First-principles data

the Boltzmann equation for a metal (on r2SCAN's electron-phonon coupling, with PBEsol's spin-orbit correction) predicts that C1 Hf3 Si1 (space group Cmcm) has a r2SCAN electron mean free path at 300 K, including any spin-orbit correction of 5.2 nm, a phonon contribution to the electrical resistivity at 300 K at the r2SCAN level, with any spin-orbit coupling (SOC) correction included of 29.83 micro-ohm cm, a r2SCAN resistivity of a square wire of width 8 nm at 300 K, including any spin-orbit correction of 24.6 micro-ohm cm, a Drude momentum relaxation time of electrons at 300 K in r2SCAN, with any spin-orbit coupling correction included of 10.2 fs, an electrical resistivity anisotropy ratio (max/min) of 2.68 and a phonon-limited electrical resistivity at 300 K in the lowest-resistivity direction of 17.44 micro-ohm cm. DFT (r2SCAN) predicts that strontium selenate (space group P2$_1$/c) has a cell volume per atom of 14.6 Å3/atom. When it is measured, the volume is 14.52 Å³/atom (diffraction). Boltzmann equation in r2SCAN gives Ga2 Mg1 N4 Sn1 (space group I$\bar{4}$2m) a fractional contribution of intermode tunnelling to κ$_{ph}$ at T = 300 K from the phonon Boltzmann equation in r2SCAN of 0.00 %, a r2SCAN Boltzmann-transport lattice thermal conductivity anisotropy (highest/lowest direction) at 300 K of 1.03, a r2SCAN phonon thermal conductivity κ$_{ph}$ in the direction of poorest heat conduction at 300 K of 68.0 W/(m K), a ⟨Γ/ω⟩ (phonon BTE, r2SCAN, 300 K) of 0.40 % and a r2SCAN BTE lattice thermal conductivity at 300 K, averaged over x, y and z of 68.24 W/(m K). DFT (r2SCAN) predicts that Ni1 O6 Rh1 Te1 (space group P4$_2$nm) has an incompressibility of 217 GPa. DFT (r2SCAN) gives KNa8Tl4 (space group I4/mmm) an incompressibility of 15 GPa. DFT (r2SCAN) gives B2 Ba1 O7 Sb2 (space group Pnma) a density of 4.56 g/cc, a formation energy ΔE$_{cp}$ relative to the most competing phases of 33 meV/atom and an atomisation energy per atom of 5.53 eV per atom. r2SCAN+rVV10 gives In4 S1 (321) (space group I4/m) a work function of 4.00 eV. r2SCAN+rVV10 gives Zn2TeSe (space group P3m1) an incompressibility of 58 GPa. MPB, on r2SCAN with the gap of HSE06 gives Ga2 Si1 Te1 (space group I$\bar{4}$2d) a smallest distance between the centers of two waveguides for 1550 nm light of 992 nm. DFT (r2SCAN) predicts that Al2 Fe3 Si4 (130) (space group Cmcm) (without spin polarization) has an E$_{surf}$ of 2.19 J m-2. G0W0@r2SCAN predicts that Na1 S8 Sn4 (space group C2/m) has a quasiparticle band narrowing at the Fermi energy (G₀W₀ on top of r²SCAN) of -1 %, a r2SCAN+G0W0 occupied QP bandwidth of 0.40 eV and a G0W0 quasiparticle weight at the Fermi level (r2SCAN starting point) of 0.617. Boltzmann equation in PET-OMat, on a structure that the potential relaxed and DFT didn't gives AcN (space group P63mc) (temperature: 300) an average κ$_L$ at 300 K (MLIP, BTE) of 27.18 W/(m K), a MLIP-BTE lattice thermal conductivity κ$_L$ in the best-conducting direction at 300 K of 31.69 W/(m K), a κ$_L$ along the lowest-κ direction at 300 K (MLIP, BTE) of 24.93 W/(m K), a κ$_L$,max/κ$_L$,min at 300 K (MLIP, BTE) of 1.27, a MLIP-BTE average κ$_{lat}$ at 300 K with no isotope scattering of 27.21 W/(m K) and an average phonon linewidth as a percentage of frequency at 300 K from a BTE calculation with a machine learning potential (MLP) of 0.75 %. DFT (r2SCAN) gives V3AsN (space group Cmcm) an incompressibility of 159 GPa. DD-r2SCANH gives tetragonal dysprosium niobate (remark: 4f levels left out) an energy by which the lowest direct gap exceeds the band gap with the DD-r2SCANH functional of 0.18 eV. DFT (r2SCAN) predicts that Mg1 N5 Zr4 (space group R$\bar{3}$m) has a shear elastic modulus of 148 GPa and a Young's modulus of 364 GPa. r2SCAN+rVV10, for the best-conducting or the mean polarisation predicts that Ag1 Zn5 (space group P$\bar{6}$2m) has an energy ħω_pl of the lowest plasma resonance (highest-conductivity or mean polarisation) of 11.59 eV. DFT (r2SCAN) gives Sr5Rh6O18 (space group Im-3) a localised surface plasmon Q factor (−ε$_1$/ε$_2$) for 633 nm light of 0.00, a reflectivity R(λ = 633 nm) of 23 %, a mean imaginary relative permittivity ε″ due to interband transitions in the 800–2500 nm range of 8.2, a volume-normalized absorption cross-section of a small spherical particle in water, averaged over λ = 700–1350 nm of 6.8 μm² per μm³ and a volume-normalized absorption cross-section of a small spherical particle in water, averaged over λ = 400–700 nm of 9.2 μm² per μm³. Boltzmann equation in r2SCAN, with Cd's mass set to 65.4 gives Bi1 Cd1 O3 (space group R3) (temperature: 300, mass of: Cd, mass: 65.4) a relative coherence contribution to the lattice thermal conductivity at 300 K (BTE, r2SCAN, one element's mass changed) of 15.00 %, a Γ$_{4ph}$/Γ$_{total}$ of heat-carrying phonons at 300 K (r2SCAN, BTE, mass of one element changed) of 8.0 %, a Λ$_{50}$ at 300 K (phonon BTE, r2SCAN, mass of one element changed) of 48.3 nm, a κ$_L$ along a at 300 K (BTE, r2SCAN, one element's mass modified) of 3.05 W/(m K), a κ$_L$ along b at 300 K (r2SCAN, phonon BTE, modified mass for one element) of 3.05 W/(m K) and a r²SCAN Boltzmann transport lattice thermal conductivity κ$_{lat}$ along c at 300 K with an artificial mass for one element of 2.40 W/(m K). the Bethe-Salpeter equation for an X-ray absorption spectrum (on r2SCAN's bands) predicts that In3 S6 Sc1 (space group I4$_1$/amd) (element: S) (remark: at one of S's 3 sites) has a BSE absorption cross-section at the first S K-edge peak of 0.20 Mb. hybrid DFT (HSE06) gives Cd1 Mg2 S4 Zn1 (space group I$\bar{4}$2m) a calculated minimum direct band gap of 3.44 eV, a density of 3.25 g/cc and a formation energy ΔE$_{cp}$ relative to the most competing phases of 16 meV/atom. DFT (r2SCAN) gives Bi2 Fe1 Gd6 (11$\bar{2}$0) (space group P$\bar{6}$2m) an E$_{surf}$ of 0.87 J m-2. BEEF-vdW predicts that Ga4 Ta2 Y1 (space group I4/mmm) (compare: mixture) has a DFT formation energy E$_{form}$ (BEEF-vdW) of -0.363 eV per atom, a σ(ΔE$_f$) over the BEEF-vdW ensemble of 0.110 eV per atom, an ensemble error estimate for the energy with respect to the mixture of competing phases of 15 meV/atom and a share of ensemble functionals that energetically favor it over the mixture of competing phases of 6 %. DFT (r2SCAN) gives Al1 Mg1 (space group P4/mmm) a net magnetization of 0.00 Bohr magnetons per atom. PBEsol, with the gap widened to HSE06's gives Mg1 N2 Zr1 (space group I4$_1$/amd) an ion-clamped dielectric constant (E$_g$ increased to the HSE06 value) of 7.8 and a static relative permittivity ε$_r$ with the bandgap opened to match HSE06 of 54.2. r2SCAN, for one domain at 0 K predicts that Be1 Cd1 S2 (space group Pna2$_1$) has a magnitude of the longitudinal piezoelectric coefficient d$_{33}$ along c of 2.9 pC/N. DFT (r2SCAN) predicts that Cu1 Li1 (space group Fd$\bar{3}$m) has a shear elastic modulus of 19 GPa and a Young's modulus of 51 GPa. r2SCAN+D4 gives Ge1 Se3 Si1 (space group P2$_1$/c) a cell volume per atom of 26.1 Å3/atom. DFT (r2SCAN) predicts that Bi1 Cu2 Y5 (space group I4/mcm) has an incompressibility of 61 GPa. r2SCAN+U+rVV10 gives Cu1 F1 Na1 O4 S1 (space group C2/c) a shear elastic modulus of 28 GPa and a Young's modulus of 73 GPa. r2SCAN+rVV10 gives Cd1 Cu2 S2 Se2 Sn1 (100) (space group C2) an ionization energy of 5.08 eV. DFT (r2SCAN) predicts that RbNaCrO4 (space group P31c) has a density of 2.88 g/cc, a formation energy ΔE$_{cp}$ relative to the most competing phases of 34 meV/atom and an atomisation energy per atom of 4.46 eV per atom. strained cells' stresses (r2SCAN) gives In1 S6 Sc3 (space group I4$_1$/amd) (temperature: 600, bands: hse06, carriers: electrons, doping: 19) a longitudinal modulus M passed to AMSET of 96 GPa.